Computed values

[PBEsol] ZnHg3Se4 (No. 215): longitudinal speed of sound in a polycrystal = 3.191 km/s, transverse speed of sound in a polycrystal = 1.490 km/s, elastic Debye temperature = 166.3 K
[PBEsol] HfSi5N8 (No. 82), cell parameters taken from HfGe5N8: theoretical band gap = 2.33 eV
[GFN1-xTB (tight binding)] In6P5As (No. 146) (remark: without LO-TO splitting): top optical phonon = 340 cm-1
[PBE] In2PAs (No. 115), at 2 gigapascals: lowest optical phonon at the zone centre (negative if imaginary) = 63.50 cm⁻¹
[AM05] SnGeSi6 (No. 160), +3.6% (0001) biaxial strain: volume = 23.5 Å³/atom
[PBE] gamma-MoC (P-6m2): density of states within about 0.2 eV of the Fermi level = 0.216 states/eV per atom, mean Fermi velocity = 5.510 10⁵ m/s
[r2SCAN] Zn4InMnO7 (No. 194): net moment = 0.31 μB/atom
[PBE] antiperovskite Ca3SnO, +2.25% uniaxial deformation along [001]: density = 3.666 g/cm³, mean distance to the nearest neighbour = 2.626 Å, shortest distance from O to its first shell of neighbours = 2.413 Å, longest distance from O to its first shell of neighbours = 2.479 Å, mean transverse strain = -0.458 %
[PBEsol] 21R-SiC (R3m) (remark: doubtful: it includes the strain energy of another functional's geometry): energy of formation = -0.27 eV/atom; vs experimental value: SiC (cubic, beta, F-43m): formation enthalpy = -65.3 kJ/mol (298.15 K)
[GFN1-xTB (tight binding)] WMoS4 (R3m), +2.4% biaxial strain in the (0001) plane, other dimensions held (remark: doubtful: it relaxed to a cell whose proportions differ from the given one's by over 8%): theoretical smallest direct gap = 0.917 eV; vs experimental value: unstrained Mo0.5W0.5S2 (alloy, P63/mmc): smallest direct gap = 1.86 eV (300 K, A exciton transition energy, exciton binding not added)
[PET-MAD-S 1.6 (machine-learned potential)] TiNbCN (No. 123): elastic constant C44 = 126.3 GPa, Poisson's ratio (Hill average) = 0.234, longitudinal speed of sound in a polycrystal = 8.444 km/s, transverse speed of sound in a polycrystal = 4.973 km/s, elastic Debye temperature = 749.1 K; vs experimental value: TiNbCN (alloy, Fm-3m): Poisson's ratio = 0.22 (sound velocity)
[LDA] Cd2VAsO7 (No. 12): shortest distance from Cd to its first shell of neighbours = 2.203 Å, longest distance from Cd to its first shell of neighbours = 2.317 Å
[PET-OMat-S (machine-learned potential)] Nb3MoN4 (No. 25), +1.5% uniaxial deformation along [010]: energy relative to the unstrained cell = 4.173 meV/atom, uniaxial stress, positive in tension = 8.321 GPa
[GFN1-xTB (tight binding)] WSe3 (No. 127), -1.5% (001) biaxial strain (remark: doubtful: it relaxed to a cell whose proportions differ from the given one's by over 8%): energy relative to the unstrained cell = 0.617 meV/atom, mean in-plane stress, positive in tension = -0.180 GPa
[PET-OMAD-S (machine-learned potential)] Ta2NbSi6 (No. 21), +0.8% (001) biaxial strain: energy relative to the unstrained cell = 1.907 meV/atom, mean in-plane stress, positive in tension = 2.625 GPa
[MACE-MPA-0+D3(BJ) (machine-learned potential)] B4N3P (No. 187): elastic constant C44 = 5.90 GPa